Computed values

Q: What does PBEsol give for ZrNbV₂N₄ (P4/mmm)?
A: The near-Fermi-level density of states (DOS, window half-width ≈ 0.2 eV) is 0.739 states/eV per atom, the spin polarization near EF is 18.95 % and the highest spin moment of any atom is 0.445 Bohr magnetons.

Task: estimate the PBEsol result for Pt₂NiZn (Pmmm) (no spin).
Answer: cell volume per atom 13.4 Å³ per atom

Q: What does HSE06 give for KInCl₃ (R-3)?
A: The calculated energy band gap is 3.11 eV.

Task: estimate the PBEsol result for MnAu₂In (Pmmm).
Answer: cell volume per atom 17.3 Å³ per atom

Q: What does MACE-MPA-0+D3(BJ) (machine-learned potential) give for HgInTeI (P3m1) (-0.8% biaxial strain in the (0001) plane)?
A: The cell volume per atom is 36.0 Å³ per atom.

Q: What does HSE06+D3(BJ) give for Bi2Te3-type In₂Te₃ (R-3m) (+2.25% uniaxial strain along [11-20])?
A: The cell volume per atom is 29.1 Å³ per atom.
In the lab, unstrained In2Te3 (F-43m) shows a volume of 35.18 Å³/atom (diffraction).

Q: What does PBEsol give for Lu2S2Te (Immm)?
A: The cell volume per atom is 27.2 Å³ per atom.

Q: What does PBEsol give for Co₂RuNiCu₃ (Fmm2) (I4mm order with 0% unlike pairs)?
A: The density ρ is 9.846 g/cc and the nearest-neighbor distance averaged over all atoms is 2.469 Å.

Task: estimate the PET-OMat-S (machine-learned potential) result for Cd₂HgZn₂Te₅ (R3m) (R3m order with 10% unlike pairs).
Answer: E_form -0.39 eV per atom

Task: estimate the mBEEF result for Co₄PtNi₃ (C2/m) (remark: doubtful: it includes the strain energy of another functional's geometry).
Answer: E_form -0.04 eV per atom

Q: What does r²SCAN give for CsCl-type CsBr (-2.4% biaxial strain in the (110) plane)?
A: The calculated energy band gap is 5.23 eV.
When unstrained CsBr (Pm-3m) is measured, the band gap is 7.3 eV.

Q: What does HSE06 give for AgGaSe2 (Pmn21) (remark: doubtful: it includes the strain energy of another functional's geometry)?
A: The total energy with respect to the I-42d-ordered phase is 94.45 meV atom⁻¹.

Task: estimate the HSE06 result for Ti₂Pd₂AlSb (Ama2) (at 2.5 GPa).
Answer: calculated energy band gap 0.97 eV

Q: What does r²SCANh give for AlB6Sb7 (R3)?
A: The calculated energy band gap is 1.29 eV.

Q: What does rSCAN give for PdNi₂ (P-3m1) (+1.5% biaxial strain in the (0001) plane, other dimensions held) (remark: doubtful: the run may have ended in a false, metastable or unconverged electronic or spin state)?
A: The magnetization M is 0.00 μB per atom.

Task: estimate the HISS result for Mn₂AlB₂ MAB phase (Cmmm) (-2% uniaxial strain along [001]) (remark: doubtful: the run may have ended in a false, metastable or unconverged electronic or spin state).
Answer: near-Fermi-level density of states (DOS, window half-width ≈ 0.2 eV) 0.164 states/eV per atom, spin polarization near EF -14.96 %, highest spin moment of any atom 0.931 Bohr magnetons, E_strain 5.956 meV atom⁻¹ and uniaxial stress (tension positive) -11.54 GPa
As measured, unstrained Mn2AlB2 (Cmmm) has an ordered moment of 0.71 μB (for Mn, 1.6 K, neutron powder diffraction).